DFT results

compound; symmetry; case; measured; theory; remark; result
Cu1 Hf1 S4 Sc1; Imma; Cl_S center (next to 1 Cu, 1 Hf and 2 Sc), 1-in-16 replacement; -; HSE; -; "calculated maximum bandgap in the neighbourhood of the Fermi energy 0.953 eV; calculated E_LUMO − E_HOMO 0.000 eV"
Li1 O1(001); Pnma; 6.2 Å thick film; bulk Li1 O1 (P63/mmc): optical gap 3.0 eV (powder, 295 K, UV/Vis diffuse reflectance); GGA-PBEsol; -; calculated minimum vertical band gap 2.557 eV
BaAg2GeS4; I222; (001) surface, 11.9 Å film; -; mTASK; -; electron affinity χ 2.51 eV
Ag2 Ge1 In2 O6; C2/m; N_O center (4-fold site), 1-in-18 replacement; -; HSE; -; "calculated maximum bandgap in the neighbourhood of the Fermi energy 1.808 eV; calculated E_LUMO − E_HOMO 0.000 eV"
wurtzite InAs; -; -; "InAs (F-43m): Poisson's ratio 0.28 (polycrystal), longitudinal speed of sound 4.28 km/s, transverse speed of sound 2.35 km/s; InAs (sphalerite, F-43m): Debye temperature 249 K (0 K)"; GFN1-xTB (tight binding); -; "elastic stiffness c44 10.96 GPa; Voigt-Reuss-Hill Poisson ratio ν_VRH 0.382; isotropic aggregate V_P 3.568 km s⁻¹; polycrystalline transverse sound velocity 1.558 km s⁻¹; elastic-constant Debye temperature T_D 172.3 K"
Ga3 Pu1; P63/mmc; Pb_Ga center, 1-in-18 replacement; -; GGA-PBEsol; not the ground state; ΔE_sub 0.85 eV
Ba1 Pt2 Zn2(100); I4/mmm; 8.6 Å thick film; -; r²SCAN; -; vacuum work function 3.40 eV
Cs1 H2 I1; Pmmn; S_I center, 1-in-8 replacement; -; rSCAN; -; "total magnetic moment per cell 1 μ_B; maximum spin magnetic moment on a single atom 0.518 μ_B"
Co4 Mn1 Ni4(100); I4/mmm; 11.1 Å thick film; -; r²SCAN; -; "electronic density of states near the Fermi level (within about 0.2 eV) 0.925 states/eV per atom; spin polarization around the Fermi energy -72.90 %; maximum spin magnetic moment on a single atom 3.607 μ_B"
Mg3 Pd2 Pt1 Y3(10-10); P-62m; 19.0 Å thick film; -; r2SCAN+SOC; -; vacuum work function 3.12 eV
Ag4 Ga5 Zn2(100); C2/m; 9.5 Å thick film; -; MACE-MPA-0 (machine-learned potential); -; surface energy per unit area 0.49 J m-2
Ca2 Mg1 Te3; Immm; -; -; HSE; -; calculated electronic band gap 2.46 eV
C1 Nb2 Sb1; R-3m; Sn_Sb center, 1-in-13 replacement; -; optB88-vdW; -; electronic density of states near the Fermi level (within about 0.4 eV) 0.657 states/eV per atom
ordered Hf3In0.5Al0.5; P4/mmm; -; -; HSE; -; electronic density of states near the Fermi level (within about 0.4 eV) 0.676 states/eV per atom
As1 P1 Sr1 Tl2; P1; -; -; PET-OMAD-S (machine-learned potential); -; formation energy per atom -0.39 eV atom⁻¹
KMnF3; I4/mcm; Cu substituting for Mn, 1 in 8; -; r2SCAN+rVV10; -; "calculated maximum bandgap in the neighbourhood of the Fermi energy 2.393 eV; calculated E_LUMO − E_HOMO 0.016 eV"
Ba2 In1 Lu1 Se5; P21; neutral In_Lu center, supercell size: 36 atoms, reference: pure elements; -; PET-OMat-S (machine-learned potential); -; formation energy 3.60 eV
Fe4 P10 Se2 Y1; Imm2; near pair; -; LDA; doubtful: it includes the strain energy of another functional's geometry; energy change ΔE on forming the pair from isolated defects 0.922 eV
Ir1 Ni1 Si1(001); P4/nmm; 11.9 Å thick film; -; TM; doubtful: the cell isn't fully relaxed; vacuum work function 5.20 eV
La1 Ni2 Pd3; P6/mmm; -; -; SCAN+rVV10; -; electronic density of states near the Fermi level (within about 0.4 eV) 0.983 states/eV per atom
Hf3Zr4Sc5Co2Bi4; Amm2; -; -; r²SCAN; -; "density ρ 8.769 g/cm^3; mean NN distance 2.791 angstrom; lattice constant a 7.468 angstrom; b lattice parameter 13.71 angstrom; cell length c 7.693 angstrom; average bond length from Hf to its 2 closest atoms 2.801 angstrom"
Pd6Zn2B; Fm-3m; -; -; PET-MAD-S 1.6 (machine-learned potential); -; bulk modulus B 149 GPa
SrEuMg2Bi4; Cmcm; -; -; GGA-PBEsol; -; V/N 29.8 Å3/atom
Si4C3Ge; Pmc21; neutral Si vacancy (next to 3 C), 32-atom cell; -; HSE; -; "calculated maximum bandgap in the neighbourhood of the Fermi energy 0.820 eV; calculated E_LUMO − E_HOMO 0.000 eV"